First-principles data

| crystal | space group | case | method | remark | result | measured |
|---|---|---|---|---|---|---|
| β-GaS | - | - | GW (G0W0 from PBE) | - | calculated VBM–CBM gap 2.34 eV | band gap 2.5 eV |
| CdHgTe2 | Pmc2_1 | +3.6% uniaxial strain parallel to [100] | DFT (r2SCAN) | - | E(ε) − E(0) 4.946 meV/atom; uniaxial stress σ (positive in tension) 1.250 GPa | - |
| InGaAlAs3 | P3m1 | - | PET-MAD-S 1.6 (machine-learned potential) | - | incompressibility 62 GPa | - |
| FeB-type TiSi | - | -0.75% uniaxial strain parallel to [001] | DFT-PBE | - | longest center-to-vertex distance in the Si coordination polyhedron 2.762 Å; mean lateral strain ε_lat 0.168 % | - |
| Nb2W2Se5Te3 | P3m1 | -0.5% biaxial strain in the (0001) plane | rev-vdW-DF2 | - | E(ε) − E(0) 0.771 meV/atom; average in-plane stress (tensile positive) -0.899 GPa | - |
| Sn3GeO8 | Immm | under biaxial strain of +1% in the (100) plane | DFT-PBEsol | - | volume per atom 11.7 Å^3/atom | - |
| SnGe | Pmma | - | DFT-PBEsol | - | lattice parameter a 4.301 Å; lattice parameter b 4.323 Å; c lattice constant 6.153 Å; D_calc 5.554 g/cm^3; average nearest-neighbor distance 2.590 Å; d_min(Sn–first shell) 2.647 Å | - |
| Hf2N2S | P6_3/mmc | under biaxial strain of -4.5% in the (0001) plane | DFT-PBE | - | electron band mass 0.38 m0 | - |
| V9Ni2P4 | P4/mbm | - | DFT-PBE | - | volume per atom 12.7 Å^3/atom | - |
| anti-CdI2-type Ti2O | P-3m1 | -1.5% biaxial strain in the (0001) plane | GFN1-xTB (tight binding) | - | density of states within about 0.2 eV of the Fermi energy 2.019 states/eV per atom; Fermi velocity averaged over the Fermi surface 0.788 10⁵ m/s; E(ε) − E(0) 5.027 meV/atom; average in-plane stress (tensile positive) -4.370 GPa | - |
| TaSnSe4 | P2/m | - | DFT (LDA) | - | density of states within about 0.2 eV of the Fermi energy 0.449 states/eV per atom | - |
| MgSn2CoO4 | Pm | - | DFT-PBEsol | - | mean distance between the tin site and the 4 closest atoms 2.444 Å | - |
| HfZrGe2O8 | I-4 | under biaxial strain of +3% in the (100) plane | DFT-PBE | - | mh* (harmonic average over directions) 1.315 m0; E(ε) − E(0) 18.63 meV/atom; average in-plane stress (tensile positive) 9.116 GPa | - |
| MnPTe3 | - | nanosheet | rSCAN | - | density of states within about 0.2 eV of the Fermi energy 0.776 states/eV per atom; spin polarization P close to the Fermi level -23.58 %; max. atomic spin moment ms 2.894 μB | - |
| Cs3ZnBr5 | I4/mcm | -4.5% biaxial strain parallel to (001), zero out-of-plane strain | DFT-PBEsol | - | electron band mass 0.37 m0 | - |
| Ni2Ag3Cu2Ga | Pmmm | - | WC | - | density of states at the Fermi energy 0.311 states/eV per atom | - |
| Mo4IrPt2Ag | Pmm2 | under biaxial strain of +1.5% in the (001) plane | DFT (r2SCAN) | - | longest center-to-vertex distance in the Ir coordination polyhedron 2.794 Å; (001) out-of-plane strain -1.075 % | - |
| S | P3121 | - | PET-MAD-S 1.6 (machine-learned potential) | doubtful: it relaxed to a cell whose proportions differ from the given one's by over 8% | volume per atom 27.6 Å^3/atom | S (Fddd): volume 25.76 Å³/atom (298 K, diffraction) |
| Ga2InSbAs2 | P3m1 | - | vdW-DF-C09 | - | GH 28.01 GPa; aggregate Young's modulus Y (VRH) 71.38 GPa; elastic stiffness coefficient c11 92.92 GPa; elastic stiffness coefficient c12 32.66 GPa; elastic stiffness coefficient c13 28.46 GPa; elastic stiffness coefficient c33 109.7 GPa | - |
| Ru3AuAlB7 | Pm | -2% biaxial strain in the (001) plane | PET-MAD-S 1.6 (machine-learned potential) | - | volume per atom 10.3 Å^3/atom | - |
| InScN2 | P3m1 | - | vdW-DF | - | electron band mass 0.22 m0 | - |
| AuGaNBr | R3m | - | PET-OMAD-S (machine-learned potential) | - | volume per atom 17.2 Å^3/atom | - |
| TaMo3Te8 | P-6m2 | - | rev-vdW-DF2 | - | volume per atom 25.7 Å^3/atom | - |
| FeB4 | Pnnm | - | DFT-PBE | - | density of states within about 0.2 eV of the Fermi energy 0.340 states/eV per atom | - |
| Ni3Ag | Fm-3m | - | DFT-PBE | - | volume per atom 12.6 Å^3/atom | - |
| HfO2 | C2/m | under biaxial strain of -0.8% in the (100) plane | vdW-DF2 | - | mh* (harmonic average over directions) 3.468 m0; E(ε) − E(0) 1.516 meV/atom; average in-plane stress (tensile positive) -2.009 GPa | - |
| zinc-blende InAs | F-43m | +2% biaxial strain in the (001) plane | PBE+D3 | - | frequency of the lowest Γ-point optical mode (negative values denote imaginary frequencies) 200.0 cm-1 | - |
| Y3TiO6 | P-62m | under biaxial strain of +1% in the (0001) plane | DFT (r2SCAN) | - | volume per atom 17.3 Å^3/atom | - |
| Sr2FeTeO6 | I4/m | - | PW91+U | - | net spin moment 0.42 μB per atom | - |
| In3P2As | P3m1 | - | DFT-PBE | - | volume per atom 27.5 Å^3/atom | - |
| SiGe | Pmma | under biaxial strain of +3% in the (010) plane | DFT (LDA) | - | volume per atom 21.6 Å^3/atom | - |
| LiInSn2O6 | Pmm2 | - | MACE-MPA-0+D3(BJ) (machine-learned potential) | - | volume per atom 13.9 Å^3/atom | - |